Formula  Symmetry  System  Theory  Remark  Result  observed
tetragonal B₂FeMn  I4̄m2  -  MACE-MPA-0 (machine-learned potential)  -  elastic constant C44 246.4 GPa  -
rhombohedral Ni₃O₆Se  R3  -  SevenNet-0 (machine-learned potential)  not the ground state  elastic constant C44 66.93 GPa; Poisson's ratio (Hill average) 0.304; longitudinal speed of sound in a polycrystal 6.524 km/s; transverse speed of sound in a polycrystal 3.461 km/s; elastic Debye temperature 532.1 K  -
hexagonal ordered AlSe₀.₅S₀.₅  P6̄m2  -  PET-OMat-S+D3(BJ) (machine-learned potential)  -  elastic constant C44 9.14 GPa; Poisson's ratio (Hill average) 0.258  -
Ruddlesden-Popper Sr2TiO4  I4/mmm  at 4 GPa  PET-OMat-S (machine-learned potential)  -  elastic constant C44 75.10 GPa; Poisson's ratio (Hill average) 0.261; longitudinal speed of sound in a polycrystal 7.109 km/s; transverse speed of sound in a polycrystal 4.043 km/s; elastic Debye temperature 561.4 K  -
trigonal AlCu₂O₄Sc  P3̄m1  -  SevenNet-0 (machine-learned potential)  -  elastic constant C44 25.12 GPa  -
Ru  Fm-3m  -  r²SCAN+rVV10  -  elastic constant C44 262.2 GPa; Poisson's ratio (Hill average) 0.260; longitudinal speed of sound in a polycrystal 6.963 km/s; transverse speed of sound in a polycrystal 3.967 km/s; elastic Debye temperature 551.5 K  Ru (P63/mmc): longitudinal speed of sound 6.534 km/s (298 K), Debye temperature 600 K (0 K); Ru (hcp, P63/mmc): Poisson's ratio 0.25, transverse speed of sound 3740 m/s
trigonal antimony sesquioxide (Sb₂O₃)  P3̄m1  -  AM05  doubtful: the cell is unstable against strain in DFT  elastic constant C44 57.81 GPa; Poisson's ratio (Hill average) 0.364; longitudinal speed of sound in a polycrystal 5.132 km/s; transverse speed of sound in a polycrystal 2.374 km/s; elastic Debye temperature 328.2 K  -
hexagonal Al₃Nb₂Sc₂  P6/mmm  -  PET-MAD-S 1.6 (machine-learned potential)  -  elastic constant C44 67.20 GPa  -
cubic neodymium monoselenide (NdSe)  Fm3̄m  same cell size and shape as NdTe  DFT (PBE)  -  elastic constant C44 19.11 GPa; largest spin moment on one atom 3.370 μB; Poisson's ratio (Hill average) 0.264; longitudinal speed of sound in a polycrystal 3.040 km/s; transverse speed of sound in a polycrystal 1.721 km/s; elastic Debye temperature 176.8 K  unstrained NdSe (cubic, Fm-3m): ordered moment 1.57 μB (for Nd, 4.2 K)
hexagonal Al₃C₄Ta₂  P6₃/mmc  -  PET-OMAD-S (machine-learned potential)  -  elastic constant C44 169.4 GPa; Poisson's ratio (Hill average) 0.223; longitudinal speed of sound in a polycrystal 7.048 km/s; transverse speed of sound in a polycrystal 4.211 km/s; elastic Debye temperature 623.4 K  -
trigonal HgSe₃Te₃Zn₅  P3m1  -  DFT (PBEsol)  doubtful  elastic constant C44 18.13 GPa; Poisson's ratio (Hill average) 0.337; longitudinal speed of sound in a polycrystal 3.602 km/s; transverse speed of sound in a polycrystal 1.784 km/s; elastic Debye temperature 201.1 K  -
cubic scandium monobismuthide (ScBi)  Fm3̄m  -  DFT (LDA)  -  elastic constant C44 21.70 GPa  -
trigonal ordered Mg₀.₅Hg₀.₅O  P3m1  -  PET-OMat-S (machine-learned potential)  -  elastic constant C44 25.57 GPa  -
tetragonal Al₇Cd  P4/mmm  -  PET-OMat-S (machine-learned potential)  -  elastic constant C44 16.93 GPa  -
hexagonal AlAs₂B  P6̄m2  -  PBE+D3(BJ)  doubtful  elastic constant C44 11.67 GPa; Poisson's ratio (Hill average) 0.286  -
LuH2  Fm-3m  on the lattice of LaH2  DFT (PBEsol)  -  elastic constant C44 26.70 GPa; Drude plasma energy (mean over directions) 4.233 eV; resistivity times mean free path, ρλ (mean over directions) 17.42 10⁻¹⁶ Ω m²; Poisson's ratio (Hill average) -0.065; longitudinal speed of sound in a polycrystal 2.799 km/s; transverse speed of sound in a polycrystal 2.038 km/s  -
hexagonal AlGa₂N₃  P6₃mc  -  SevenNet-0 (machine-learned potential)  -  elastic constant C44 86.73 GPa  -
rhombohedral AlMo  R3̄m  -  DFT (PBEsol)  -  elastic constant C44 45.89 GPa  -
cubic elemental tantalum (Ta)  Im3̄m  -  DFT (LDA)  -  elastic constant C44 75.43 GPa; Poisson's ratio (Hill average) 0.353; longitudinal speed of sound in a polycrystal 4.250 km/s; transverse speed of sound in a polycrystal 2.025 km/s; elastic Debye temperature 262.7 K  C44 82 GPa (bcc), Poisson's ratio 0.35 (body-centered cubic), longitudinal speed of sound 4.158 km/s (cubic, 0 K), transverse speed of sound 2040 m/s (polycrystal), Debye temperature 240 K (low-temperature value)
Ni3Si  Pm-3m  -  DFT (PBEsol)  -  elastic constant C44 147.8 GPa; Poisson's ratio (Hill average) 0.289; longitudinal speed of sound in a polycrystal 6.989 km/s; transverse speed of sound in a polycrystal 3.810 km/s; elastic Debye temperature 580.2 K  -
rhombohedral MoN₂Zr  R3̄m  -  PET-OMat-S (machine-learned potential)  -  elastic constant C44 184.7 GPa  -
rhombohedral Bi₂SSeTe  R3m  -  PET-OMAD-S+D3(BJ) (machine-learned potential)  -  elastic constant C44 38.63 GPa  -
K3BaSe2Br  P4/mmm  -  PET-OMat-S (machine-learned potential)  -  elastic constant C44 3.87 GPa; Poisson's ratio (Hill average) 0.314; longitudinal speed of sound in a polycrystal 3.357 km/s; transverse speed of sound in a polycrystal 1.749 km/s; elastic Debye temperature 168.2 K  -
NbAs  I41md  -  DFT (LDA)  -  elastic constant C44 95.62 GPa; Poisson's ratio (Hill average) 0.275; longitudinal speed of sound in a polycrystal 6.191 km/s; transverse speed of sound in a polycrystal 3.451 km/s; elastic Debye temperature 446.8 K  Debye temperature 450 K (Weyl semimetal phase, single crystal, calorimetric, thermal relaxation calorimetry)
GaAlBP3  P3m1  -  PET-MAD-S 1.6 (machine-learned potential)  -  elastic constant C44 54.62 GPa  -
rhombohedral ordered PbHg₃Se₀.₅S₀.₅Te₃  R3m  -  PET-OMat-S (machine-learned potential)  -  elastic constant C44 2.18 GPa; Poisson's ratio (Hill average) 0.414  -
tetragonal BrK₂Na₂P  P4mm  -  PET-MAD-S 1.6 (machine-learned potential)  -  elastic constant C44 7.19 GPa; Poisson's ratio (Hill average) 0.277; longitudinal speed of sound in a polycrystal 3.638 km/s; transverse speed of sound in a polycrystal 2.020 km/s; elastic Debye temperature 213.7 K  -
trigonal HgMgTe₃Zn  P3m1  -  PET-OMAD-S (machine-learned potential)  -  elastic constant C44 11.09 GPa; Poisson's ratio (Hill average) 0.352; longitudinal speed of sound in a polycrystal 3.143 km/s; transverse speed of sound in a polycrystal 1.504 km/s; elastic Debye temperature 158.7 K  -
cubic NbPt₃  Pm3̄m  -  DFT (PBEsol)  -  elastic constant C44 98.51 GPa; Poisson's ratio (Hill average) 0.355; longitudinal speed of sound in a polycrystal 4.684 km/s; transverse speed of sound in a polycrystal 2.218 km/s; elastic Debye temperature 298.7 K  -
trigonal CMoNZr  P3̄m1  -  PET-MAD-S 1.6 (machine-learned potential)  -  elastic constant C44 171.1 GPa  -
tetragonal KLaSe₆Sn₂  P4/mmm  -  PET-OMat-S (machine-learned potential)  -  elastic constant C44 8.11 GPa  -
rhombohedral ordered CuSn₀.₅Si₀.₂₅Ge₀.₂₅O₃  R3  -  MACE-MPA-0 (machine-learned potential)  -  elastic constant C44 45.25 GPa; Poisson's ratio (Hill average) 0.364; longitudinal speed of sound in a polycrystal 6.462 km/s; transverse speed of sound in a polycrystal 2.985 km/s; elastic Debye temperature 457.8 K  -